orthorhombic Nb-Mo compound NbMo in Cmm2, #35
functional: PET-MAD-S 1.6 (machine-learned potential)
GH: 56.99 GPa
polycrystalline Young's modulus (Hill): 151.4 GPa
ν_VRH: 0.328

monoclinic In4GaAsPSb3 in Cm, #8
functional: PET-OMAD-S (machine-learned potential)
GH: 21.98 GPa
polycrystalline Young's modulus (Hill): 57.28 GPa
highest zone-center phonon frequency of the computed cell: 319.9 cm⁻¹
mixing energy relative to In4GaAs2Sb3 and In4GaP2Sb3 in the Cm structure: -0.284 meV per atom
ν_VRH: 0.303
empirically estimated Vickers hardness: 3.319 GPa

Hf8Al3Ga in P422
functional: SevenNet-l3i5 (machine-learned potential)
GH: 34.47 GPa
polycrystalline Young's modulus (Hill): 93.86 GPa
highest zone-center phonon frequency of the computed cell: 391.3 cm⁻¹
mixing energy relative to Hf2Ga and Hf2Al in the I4/mcm structure: -6.526 meV per atom
ν_VRH: 0.361
isotropic aggregate VP: 3.836 km s⁻¹

orthorhombic SiGeO4 in C2221, #20
functional: MACE-MPA-0 (machine-learned potential)
GH: 31.10 GPa
polycrystalline Young's modulus (Hill): 57.71 GPa
mixing energy relative to SiO2 and GeO2 in the P41212 structure: 11.89 meV per atom

TiGeN2O in Cc
functional: MACE-MPA-0+D3(BJ) (machine-learned potential)
GH: 31.29 GPa
polycrystalline Young's modulus (Hill): 73.82 GPa
ν_VRH: 0.180
isotropic aggregate VP: 4.712 km s⁻¹
speed of sound (shear waves, polycrystal): 2.944 km s⁻¹
Debye temperature (elastic): 390.4 K

tetragonal Cd2Sn2Hg4Te7S in I4/mmm, #139
functional: SevenNet-l3i5 (machine-learned potential)
GH: 18.24 GPa
polycrystalline Young's modulus (Hill): 48.26 GPa
highest zone-center phonon frequency of the computed cell: 167.7 cm⁻¹

ε-indium sulphide
functional: MACE-MPA-0 (machine-learned potential)
GH: 22.40 GPa
polycrystalline Young's modulus (Hill): 61.28 GPa
C11: 118.7 GPa
C12: 72.35 GPa
C13: 51.80 GPa
C33: 109.6 GPa

tetragonal Cs4RbCa2As3 (cesium rubidium calcium arsenide) in I4/mmm, #139
functional: PET-MAD-S 1.6+D3(BJ) (machine-learned potential)
GH: 13.01 GPa
polycrystalline Young's modulus (Hill): 32.46 GPa
C11: 40.23 GPa
C12: 15.47 GPa
C13: 10.50 GPa
C33: 39.63 GPa

cubic CrFeNi4S8 (chromium iron nickel sulfide) in F-43m, #216
functional: SevenNet-l3i5 (machine-learned potential)
GH: 20.40 GPa
polycrystalline Young's modulus (Hill): 57.76 GPa
highest zone-center phonon frequency of the computed cell: 375.3 cm⁻¹
mixing energy relative to FeNi2S4 and CrNi2S4 in the Fd-3m structure: 10.28 meV per atom

tetragonal In5P4As in I-4m2, #119
functional: MACE-MPA-0+D3(BJ) (machine-learned potential)
GH: 26.66 GPa
polycrystalline Young's modulus (Hill): 70.93 GPa
C11: 112.9 GPa
C12: 37.16 GPa
C13: 58.90 GPa
C33: 90.76 GPa

SiGe7 in P-43m
functional: DFT (r2SCAN)
GH: 57.33 GPa
polycrystalline Young's modulus (Hill): 136.9 GPa
mixing energy relative to Si and Ge in the Fd-3m structure: 5.237 meV per atom
ν_VRH: 0.194
empirically estimated Vickers hardness: 8.657 GPa
isotropic aggregate VP: 5.515 km s⁻¹

tetragonal Al2SbAs in P-4m2, #115
functional: PBE+D3(BJ)
GH: 33.46 GPa
polycrystalline Young's modulus (Hill): 84.75 GPa
mixing energy relative to AlAs and AlSb in the F-43m structure: 32.94 meV per atom
ν_VRH: 0.267
isotropic aggregate VP: 5.143 km s⁻¹
speed of sound (shear waves, polycrystal): 2.901 km s⁻¹

CuAu-ordered Ga2SbAs in P-4m2
functional: DFT (PBE)
GH: 32.46 GPa
polycrystalline Young's modulus (Hill): 80.42 GPa
mixing energy relative to GaSb and GaAs in the F-43m structure: 30.54 meV per atom
ν_VRH: 0.239
isotropic aggregate VP: 4.263 km s⁻¹
speed of sound (shear waves, polycrystal): 2.498 km s⁻¹

monoclinic TaWCN in Cm, #8
functional: PET-MAD-S 1.6 (machine-learned potential)
GH: 189.5 GPa
polycrystalline Young's modulus (Hill): 465.1 GPa
highest zone-center phonon frequency of the computed cell: 620.4 cm⁻¹
mixing energy relative to TaWN2 and TaWC2 in the Pmm2 structure: -113.1 meV per atom
ν_VRH: 0.227
isotropic aggregate VP: 5.952 km s⁻¹

orthorhombic Cs4MnCoS4 (cesium manganese cobalt sulfide) in I222, #23
functional: MACE-MPA-0 (machine-learned potential)
GH: 7.12 GPa
polycrystalline Young's modulus (Hill): 18.87 GPa
highest zone-center phonon frequency of the computed cell: 288.2 cm⁻¹
mixing energy relative to Cs2MnS2 and Cs2CoS2 in the Ibam structure: -11.46 meV per atom
ν_VRH: 0.325
isotropic aggregate VP: 2.663 km s⁻¹

Hg5ZnSe3Te3 in Cm
functional: SevenNet-l3i5 (machine-learned potential)
GH: 11.38 GPa
polycrystalline Young's modulus (Hill): 31.00 GPa
highest zone-center phonon frequency of the computed cell: 175.4 cm⁻¹
ν_VRH: 0.362
isotropic aggregate VP: 2.714 km s⁻¹
speed of sound (shear waves, polycrystal): 1.260 km s⁻¹

monoclinic Fe2CoNiB4 (iron cobalt nickel boride) in Pm, #6
functional: MACE-MPA-0 (machine-learned potential)
GH: 130.0 GPa
polycrystalline Young's modulus (Hill): 333.7 GPa

Ca3CO in Pm-3m
functional: DFT (LDA)
GH: 57.94 GPa
polycrystalline Young's modulus (Hill): 139.7 GPa
C11: 198.4 GPa
C12: 19.38 GPa
C44: 42.99 GPa
ν_VRH: 0.205

tetragonal MgCu2ZrC2 (magnesium copper zirconium carbide) in P4/mmm, #123
functional: MACE-MPA-0 (machine-learned potential)
GH: 63.67 GPa
polycrystalline Young's modulus (Hill): 163.9 GPa
C11: 243.2 GPa
C12: 62.55 GPa
C13: 57.68 GPa
C33: 322.5 GPa

cubic MgZnSc4N4F4 in F-43m, #216
functional: DFT (PBE)
GH: 41.60 GPa
polycrystalline Young's modulus (Hill): 109.2 GPa
C11: 136.2 GPa
C12: 77.82 GPa
C44: 52.72 GPa
highest zone-center phonon frequency of the computed cell: 660.9 cm⁻¹

zinc blende indium mononitride
functional: PET-OMat-S+D3(BJ) (machine-learned potential)
GH: 54.53 GPa
polycrystalline Young's modulus (Hill): 143.0 GPa
C11: 167.7 GPa
C12: 105.7 GPa
C44: 79.64 GPa
ν_VRH: 0.311

hexagonal Fe6AsP2 in P-6, #174
functional: PET-OMat-S (machine-learned potential)
GH: 82.28 GPa
polycrystalline Young's modulus (Hill): 216.5 GPa
highest zone-center phonon frequency of the computed cell: 434.8 cm⁻¹
mixing energy relative to Fe2P and Fe2As in the P-62m structure: -8.321 meV per atom

monoclinic Ga3AlN4 (gallium aluminum nitride) in Pm, #6
functional: PET-OMAD-S (machine-learned potential)
GH: 103.8 GPa
polycrystalline Young's modulus (Hill): 262.8 GPa
ν_VRH: 0.266
empirically estimated Vickers hardness: 15.68 GPa
isotropic aggregate VP: 7.733 km s⁻¹
speed of sound (shear waves, polycrystal): 4.370 km s⁻¹

cubic Y-Sc-Cu compound YSc3Cu4 in Im-3m, #229
functional: PET-OMAD-S (machine-learned potential)
GH: 38.25 GPa
polycrystalline Young's modulus (Hill): 99.85 GPa
highest zone-center phonon frequency of the computed cell: 213.5 cm⁻¹
mixing energy relative to YCu and ScCu in the Pm-3m structure: 22.48 meV per atom
ν_VRH: 0.305
isotropic aggregate VP: 4.896 km s⁻¹

trigonal SnSi2Ge3 in P3m1, #156
functional: DFT (PBEsol)
GH: 44.93 GPa
polycrystalline Young's modulus (Hill): 110.7 GPa
C11: 133.4 GPa
C12: 38.68 GPa
C13: 32.48 GPa
C33: 146.4 GPa

rhombohedral Al2NP in R-3m, #166
functional: PET-OMat-S (machine-learned potential)
GH: 53.73 GPa
polycrystalline Young's modulus (Hill): 143.7 GPa
C11: 189.5 GPa
C12: 116.5 GPa
C13: 109.6 GPa
C33: 291.2 GPa

cubic Cd4TeS3 in P-43m, #215
functional: DFT (PBE)
GH: 15.75 GPa
polycrystalline Young's modulus (Hill): 42.59 GPa
mixing energy relative to CdTe and CdS in the F-43m structure: 30.52 meV per atom
ν_VRH: 0.352
isotropic aggregate VP: 3.748 km s⁻¹
speed of sound (shear waves, polycrystal): 1.790 km s⁻¹

B1 zinc monoxide
functional: PET-OMat-S (machine-learned potential)
GH: 56.66 GPa
polycrystalline Young's modulus (Hill): 152.1 GPa
C11: 206.1 GPa
C12: 137.2 GPa
C44: 79.07 GPa
ν_VRH: 0.342
experiment: ZnO (P63mc): Young's modulus 123 GPa (298 K, isotropic average from single-crystal elastic constants), Poisson's ratio 0.345 (isotropic average of measured elastic constants); ZnO (zincite, P63mc): shear modulus 46.8 GPa (298 K, isotropic average)

monoclinic Sc5AlN6 (scandium aluminum nitride) in C2/m, #12
functional: PET-OMAD-S+D3(BJ) (machine-learned potential)
GH: 169.1 GPa
polycrystalline Young's modulus (Hill): 403.6 GPa
ν_VRH: 0.194

monoclinic CrMnAlSb (chromium manganese aluminum antimonide) in P21, #4
functional: PET-OMat-S (machine-learned potential)
GH: 48.55 GPa
polycrystalline Young's modulus (Hill): 127.7 GPa

orthorhombic HfZrN (hafnium zirconium nitride) in Pmn21, #31
functional: PET-OMAD-S (machine-learned potential)
GH: 97.42 GPa
polycrystalline Young's modulus (Hill): 245.0 GPa
ν_VRH: 0.257
isotropic aggregate VP: 5.387 km s⁻¹
speed of sound (shear waves, polycrystal): 3.079 km s⁻¹
Debye temperature (elastic): 410.5 K

Ni2Cu3 in Immm
functional: EAM (force field)
GH: 61.06 GPa
polycrystalline Young's modulus (Hill): 161.4 GPa